First-principles data

Formula; Symmetry; System; experimental value; Method; Remark; Result
Zn2InPO2; I4/mmm; -; -; PBEsol; -; enthalpy of formation -0.7 eV per atom
PtAuIn4; R-3m; +2.25% biaxial strain in the (0001) plane, other dimensions held; -; PBEsol; -; "avg. NN distance rNN 2.789 Å; shortest bond length from Pt to its first coordination sphere 2.746 Å; distance from platinum to the furthest atom in its first coordination sphere 2.817 Å"
WMoS2Te2; P3m1; -; -; PET-OMAD-S+D3(BJ) (machine-learned potential); -; V/N 19 Å3/atom
Hf5MoC4; P-3m1; -; -; r2SCAN; doubtful: it includes the strain energy of another functional's geometry; enthalpy of formation -0.7 eV per atom
TiSiC₂; P6₃mc, hexagonal; -4.5% uniaxial deformation along [11̄00]; -; PBEsol; -; hole conductivity effective mass (directional harmonic mean) 0.443 m_e
NaCl-type erbium arsenide; -; -; volume 23.54 Å³/atom (diffraction); PBE; -; V/N 25 Å3/atom
CuNi4GaSe8; F-43m; +1.5% biaxial strain in the (110) plane; -; PBEsol; -; V/N 19 Å3/atom
WP (tungsten phosphide); I4₁md, tetragonal; -; -; PBE; -; "elastic stiffness coefficient c13 169.2 GPa; elastic stiffness coefficient c33 329.6 GPa; elastic stiffness coefficient c44 113.1 GPa; Poisson's ratio (Voigt–Reuss–Hill average) 0.286; isotropic aggregate VP 5.746 km s⁻¹; polycrystalline transverse sound velocity 3.145 km s⁻¹"
FeB; Pnma; -; volume 8.23 Å³/atom (300 K, diffraction); PET-OMat-S (machine-learned potential); -; V/N 8 Å3/atom
hcp Sn; P63/mmc; at 4.5 GPa; -; WC; -; average DOS within approximately ±0.2 eV of the Fermi level 0.472 states/eV per atom
InFe₃; Pm3̄m, cubic; in the Pt₃In lattice; -; PET-OMat-S (machine-learned potential); without LO-TO splitting; highest Γ-point phonon frequency 173 1/cm
ordered Hf₀.₅Zr₀.₅Se₂; P2₁/m, monoclinic; -; -; PBEsol; -; Debye temperature derived from elastic moduli 252.7 K
NbTa₃Hf₂C₆; Cm, monoclinic; -; -; MACE-MPA-0 (machine-learned potential); -; "Hill-averaged shear modulus GH 222.4 GPa; VRH Young's modulus 545.6 GPa"
PtAs2O6; P-31m; -; -; PET-OMat-S (machine-learned potential); without LO-TO splitting; highest Γ-point phonon frequency 608 1/cm
Cs4SrCo3F12; P1; -; -; PBE+U; -; "unit-cell parameter a 6.441 Å; cell parameter along the b axis 6.441 Å; unit cell dimension c 11.09 Å"
ZrTiO4; P-4m2; -; -; PBE; -; V/N 11 Å3/atom